DFT results

Calculations on TiNbSi (P-62m, hexagonal) with r2SCAN+rVV10 yield a density of electronic states g(E) within roughly 0.2 eV on either side of the Fermi level of 0.745 states/eV per atom.
With DFT-PBEsol, we obtain for BaAlIn3 (I4mm) (on the lattice of BaMgIn3) a density of electronic states g(E) within roughly 0.2 eV on either side of the Fermi level of 0.369 states/eV per atom, a Drude plasma energy ħω_p averaged over directions of 4.196 eV, a Drude plasma frequency for light polarized in the basal plane of 4.695 eV, a (ρλ)_avg over directions of 23.38 10⁻¹⁶ Ω m², a ρλ figure of merit for basal-plane transport of 19.53 10⁻¹⁶ Ω m² and a c-axis resistivity–mean free path product of 38.58 10⁻¹⁶ Ω m².
Calculations on tungsten diarsenide (WAs₂) (C2/m, monoclinic) (+1% isotropic strain within the (001) plane) with SCAN yield a density of electronic states g(E) within roughly 0.2 eV on either side of the Fermi level of 0.374 states/eV per atom.
With DFT-HSE06, we obtain for Al₂Ru₃Si (P4/mmm, tetragonal) a density of electronic states g(E) within roughly 0.2 eV on either side of the Fermi level of 0.364 states/eV per atom, a GH of 133.8 GPa, an E_Hill of 339.9 GPa, an elastic tensor component C11 of 465.6 GPa, an elastic tensor component C12 of 140.2 GPa and an elastic tensor component C13 of 144.1 GPa.
With DFT (LDA), we obtain for HfTiSi (I4/mmm) a density of electronic states g(E) within roughly 0.2 eV on either side of the Fermi level of 0.883 states/eV per atom.
With DFT-HSE06, we obtain for ScIrGa2 (Cmcm) (-1.5% uniaxial strain along [010]) a density of electronic states g(E) within roughly 0.2 eV on either side of the Fermi level of 0.439 states/eV per atom, a strain energy per atom of 1.633 meV atom⁻¹ and a longitudinal stress in uniaxial tension (+) or compression (−) of -2.294 GPa.
With DFT-r2SCAN, we obtain for InRu₂Nb (Fm-3m, cubic) a density of electronic states g(E) within roughly 0.2 eV on either side of the Fermi level of 0.078 states/eV per atom.
With DFT-PBEsol, we obtain for HfNb4 (R-3m) a density of electronic states g(E) within roughly 0.2 eV on either side of the Fermi level of 1.429 states/eV per atom, a GH of 42.29 GPa, an E_Hill of 116.8 GPa, an elastic tensor component C11 of 215.9 GPa, an elastic tensor component C12 of 135.8 GPa and an elastic tensor component C13 of 133.8 GPa.
With DFT-r2SCAN, we obtain for Nb4Co3Ir (I4/mmm) (-4.5% uniaxial strain along [110], other dimensions held) a density of electronic states g(E) within roughly 0.2 eV on either side of the Fermi level of 0.874 states/eV per atom, a strain energy per atom of 26.39 meV atom⁻¹ and a longitudinal stress in uniaxial tension (+) or compression (−) of -13.37 GPa.
In the lab, unstrained Co2B (I4/mcm) shows an ordered moment of 0.81 μB (single crystal, for Co, magnetometry). With optB88-vdW, we obtain for Co2B (I4/mcm) (+0.8% biaxial strain in the (001) plane) a density of electronic states g(E) within roughly 0.2 eV on either side of the Fermi level of 1.092 states/eV per atom, a spin polarisation of the electronic states near the Fermi level of -50.46 % and a max. atomic spin moment ms of 0.936 Bohr magnetons.
With DFT-HSE06, we obtain for AgIr2Cu (P4/mmm) a density of electronic states g(E) within roughly 0.2 eV on either side of the Fermi level of 1.155 states/eV per atom, a Fermi velocity averaged over the Fermi surface of 4.130 10⁵ m/s, an elastic tensor component C11 of 193.9 GPa, an elastic tensor component C12 of 345.1 GPa, an elastic tensor component C13 of 172.3 GPa and an elastic tensor component C33 of 213.9 GPa.
With r2SCAN+D3(BJ)+SOC, we obtain for NbAsS (Immm, orthorhombic) a density of electronic states g(E) within roughly 0.2 eV on either side of the Fermi level of 0.775 states/eV per atom.